First-principles data

Task: estimate the r2SCAN+rVV10 result for Na3OS3V (space group Cmc21, No. 36).
Answer: mean atomic volume 20.6 Å³/atom
Measurements on it find a volume of 21.18 Å³/atom (diffraction).

Task: estimate the r2SCAN result for rock-salt terbium monosulfide.
Answer: mean atomic volume 21.2 Å³/atom
In the lab, TbS (Fm-3m) shows a volume of 20.98 Å³/atom (diffraction).

Q: What does r2SCAN+rVV10 give for potassium vanadium trioxide (KVO3) (space group P4mm, No. 99)?
A: The mean atomic volume is 12.9 Å³/atom.
Experiment gives KVO3 (Pbcm) a volume of 15.87 Å³/atom (diffraction).

Q: What does r2SCAN give for PPd6Si (space group Amm2, No. 38)?
A: The mean atomic volume is 14.4 Å³/atom.

Task: estimate the r2SCAN+rVV10 result for Cs3NbS2Se2 (space group Fmm2, No. 42).
Answer: mean atomic volume 38.0 Å³/atom

Q: What does r2SCAN+rVV10 give for lithium aluminum hexafluoride (Li3AlF6) (space group R-3c, No. 167)?
A: The mean atomic volume is 11.6 Å³/atom.

Task: estimate the r2SCAN+rVV10 result for Cs2I6Pd (space group I4/mmm, No. 139).
Answer: mean atomic volume 40.5 Å³/atom

Task: estimate the r2SCAN result for MoO8V2 (space group P1, No. 1).
Answer: mean atomic volume 13.2 Å³/atom
Experiment gives MoO8V2 (Cmm2) a volume of 13.18 Å³/atom (diffraction).

Task: estimate the r2SCAN result for C3TiW2 (space group R-3m, No. 166).
Answer: mean atomic volume 10.1 Å³/atom

Task: estimate the r2SCAN+rVV10 result for CsHgTe3Y (space group Cmcm, No. 63).
Answer: mean atomic volume 36.6 Å³/atom

Task: estimate the r2SCAN result for Ruddlesden-Popper Ba2O4Zr.
Answer: mean atomic volume 16.9 Å³/atom
In experiments on it, the volume is 17.16 Å³/atom (diffraction).

Q: What does PBEsol give for As2Pd2Sr (space group I4/mmm, No. 139)?
A: The mean atomic volume is 19.4 Å³/atom.